Simulation summary

r2SCAN+rVV10 predicts that bismuthinite (Bi2S3) (No. 62) has a formation energy per atom of -0.45 eV/atom. As measured, Bi2S3 (Pnma) has a formation enthalpy of -143.1 kJ/mol (orthorhombic, 298 K). optB88-vdW predicts that LiGaSe2 (No. 33) has a formation energy per atom of -0.94 eV/atom. LAK predicts that rutile-type CoF2 has a formation energy per atom of -2.52 eV/atom. When it is measured, the formation enthalpy is -671.5 kJ/mol (298.15 K). MACE-MPA-0 (a learned potential that was trained on PBE), at its own relaxed structure and not DFT's predicts that CsCl-type HfCo has a formation energy per atom of -0.39 eV/atom. Experiment gives HfCo (Pm-3m) a formation enthalpy of -85.6 kJ/mol (298 K, direct synthesis calorimetry). SCAN predicts that KOs2O6 (Fd-3m) has a formation energy per atom of -1.30 eV/atom. revPBE gives tetragonal scheelite BiVO4 (No. 88) a formation energy per atom of -1.81 eV/atom. optB88-vdW predicts that Cr7C3 (No. 62) has a formation energy per atom of -0.12 eV/atom. Measurements on it find a formation enthalpy of -149.2 kJ/mol (298 K, adiabatic oxygen combustion calorimetry). RPBE gives 1T-NiTe2 (No. 164) a formation energy per atom of -0.17 eV/atom. In the lab, it shows a formation enthalpy of -21 kcal/mol (298 K). LAK gives C15 YFe2 a formation energy per atom of 0.09 eV/atom. vdW-DF-cx predicts that BiCuOSe (No. 129) has a formation energy per atom of -0.71 eV/atom. revPBE predicts that inverse spinel NiFe2O4 (Imma) has a formation energy per atom of -1.04 eV/atom. In the lab, NiFe2O4 (Fd-3m) shows a formation enthalpy of -1084 kJ/mol (298 K). HSEsol predicts that beta-SrCN2 has a formation energy per atom of -0.91 eV/atom. As measured, SrCN2 (phase not stated) has a formation enthalpy of -72.5 kcal/mol (298 K).